Benchmark for Mn7(HPO4)4(PO4)2 (P-1)

### Volume
| source | value | notes |
|---|---|---|
| r2SCAN+U | 11.05 Å³/atom | calculated |
| experiment | 11.02 Å³/atom | 298 K, diffraction |